Q: What does r2SCAN give for B2 AgMg in Pm-3m, no. 221?
A: The cohesive energy is 2.50 eV atom⁻¹.

Task: estimate the PBE+D3 result for CsHO in Cmc2_1, no. 36.
Answer: cell parameter a 4.377 Å, unit-cell parameter b 11.434 Å and unit cell dimension c 4.459 Å

Task: estimate the PBEsol result for GeIn2Na2Se6 in Cc, no. 9.
Answer: formation energy from the elements -0.7 eV atom⁻¹

Q: What does r2SCAN give for As2LaPd2 in I4/mmm, no. 139?
A: The mean atomic volume is 20 Å^3/atom.

Task: estimate the vdW-DF3-opt2 result for Ba2O18Te3V4 in C2/c, no. 15.
Answer: formation energy from the elements -2.3 eV atom⁻¹

Q: What does PBE0 give for Heusler HfRu2Sn?
A: The computed VBM–CBM gap is 0.9 eV.

Q: What does GLLB-SC give for AsBrHg3S4 in P6_3mc, no. 186 (on the r2SCAN structure)?
A: The computed VBM–CBM gap is 2.6 eV.
Measurements on AsBrHg3S4 (P63mc) find a band gap of 2.43 eV (optical absorption).

Q: What does optB86b-vdW give for HLiO in P4/nmm, no. 129?
A: The formation energy from the elements is -1.6 eV atom⁻¹.
When HLiO (P4/nmm) is measured, the formation enthalpy is -487.23 kJ/mol (298 K).

Task: estimate the optB88-vdW result for monazite-type CrO4Sr.
Answer: mean atomic volume 14 Å^3/atom
In the lab, it shows a volume of 14.26 Å³/atom (diffraction).

Task: estimate the rVV10 result for Li2SO4·H2O in P2_1, no. 4.
Answer: cell parameter a 5.451 Å, unit-cell parameter b 4.820 Å, unit cell dimension c 8.151 Å and ∠(a, c) 107.04 °
Experiment gives it a = 5.448, b = 4.834, c = 8.141 Å (single crystal, 90 K, single-crystal X-ray diffraction, on the paper's own axes).

Task: estimate the RPBE result for AlHO2 in Pmn2_1, no. 31.
Answer: formation energy from the elements -2.1 eV atom⁻¹
As measured, AlHO2 (boehmite) has a formation enthalpy of -996.1 kJ/mol (298 K, recommended value).

Task: estimate the PBE result for Ba2ZnWO6 in Fm-3m.
Answer: mean atomic volume 14 Å^3/atom
Measurements on Ba2ZnWO6 (Fm-3m) find a volume of 13.37 Å³/atom (diffraction).

Task: estimate the optB88-vdW result for Br2Mg in P-3m1, no. 164.
Answer: mean atomic volume 27 Å^3/atom

Q: What does PBE0 give for Ge2Os in C2/m, no. 12?
A: The computed VBM–CBM gap is 0.9 eV.

Task: estimate the r²SCAN0 result for B3KO5 in P2_1/c, no. 14.
Answer: formation energy from the elements -2.6 eV atom⁻¹
Experiment gives K2B6O10 (phase not stated) a formation enthalpy of -1107.4 kcal/mol (polycrystal, 298 K, solution calorimetry).

Task: estimate the HSE06+D3 result for ferruccite (NaBF4) in Cmcm.
Answer: computed minimum direct band gap 10.73 eV

Task: estimate the revPBE+D3 result for C14 Laves phase NbFe2 in P63/mmc.
Answer: spin contribution to the Nb magnetic moment 0.11 μB and spin contribution to the Fe magnetic moment 1.22 μB

Q: What does r²SCAN0 give for BaGa2O8Si2 in C2/c, no. 15?
A: The cell parameter a is 13.438 Å, the unit-cell parameter b is 13.194 Å, the unit cell dimension c is 8.716 Å and the ∠(a, c) is 100.84 °.

Task: estimate the PBE+D3 result for DyVO4 in I41/amd.
Answer: stiffness matrix element C33 308 GPa, stiffness matrix element C44 45.8 GPa and stiffness matrix element C66 16.8 GPa
When DyVO4 (I41/amd) is measured, the C66 is 15 GPa (tetragonal I4_1/amd, 298 K, Brillouin scattering).

Q: What does vdW-DF-cx give for CeRu2Si2 in I4/mmm, no. 139?
A: The mean atomic volume is 17 Å^3/atom.
In the lab, it shows a volume of 17.15 Å³/atom (diffraction).

Task: estimate the PBEsol result for NaCl-type CsF.
Answer: compression modulus 26 GPa
In the lab, it shows a bulk modulus of 23.5 GPa (rock-salt).

Q: What does LDA give for melilite-type Ca2O7Si2Zn?
A: The cell parameter a is 7.700 Å and the unit cell dimension c is 4.907 Å.
Experimentally, it has a = 7.83, c = 4.99 Å (hardystonite).

Q: What does HSE06+D3 give for Fe2MgO4 in Imma, no. 74 (remark: D3 may have made this false)?
A: The compression modulus is 194 GPa.
In experiments on Fe2MgO4 (spinel, Fd-3m), the bulk modulus is 170.5 GPa (300 K, powder XRD equation of state).

Task: estimate the B3LYP result for gillespite (BaFeO10Si4).
Answer: compression modulus 85 GPa
When it is measured, the bulk modulus is 62 GPa (gillespite I (tetragonal), single crystal, isothermal, static compression).

Task: estimate the HSE06 result for scheelite F4GdLi.
Answer: computed VBM–CBM gap 10.0 eV

Q: What does r²SCAN+D4 give for c-BP?
A: The TO phonon frequency at Γ is 828 1/cm.
In the lab, BP (F-43m) shows a zone-centre TO phonon of 101.7 meV (zincblende, 300 K).

Q: What does r²SCANh give for L12 Rh3Zr?
A: The compression modulus is 239 GPa.

Task: estimate the vdW-DF-cx result for KS4SiYb in P2_1, no. 4.
Answer: formation energy from the elements -1.3 eV atom⁻¹

Q: What does PBEsol give for EuGeS4Zn in Fddd, no. 70?
A: The mean atomic volume is 22 Å^3/atom.
Experiment gives it a volume of 23.04 Å³/atom (296 K, diffraction).

Task: estimate the PBEsol result for defect chalcopyrite Ga2HgS4.
Answer: cell parameter a 5.515 Å and unit cell dimension c 10.233 Å
Experimentally, Ga2HgS4 (I-4) has a = 5.507, c = 10.23 Å (tetragonal).

Q: What does PBE0 give for Heusler Rh2MnGe in Fm-3m?
A: The cell parameter a is 6.039 Å.
As measured, it has a = 5.993 Å (L21, 298 K).

Q: What does PBE0 give for monoclinic EuO4P?
A: The spin contribution to the Eu magnetic moment is 5.92 μB.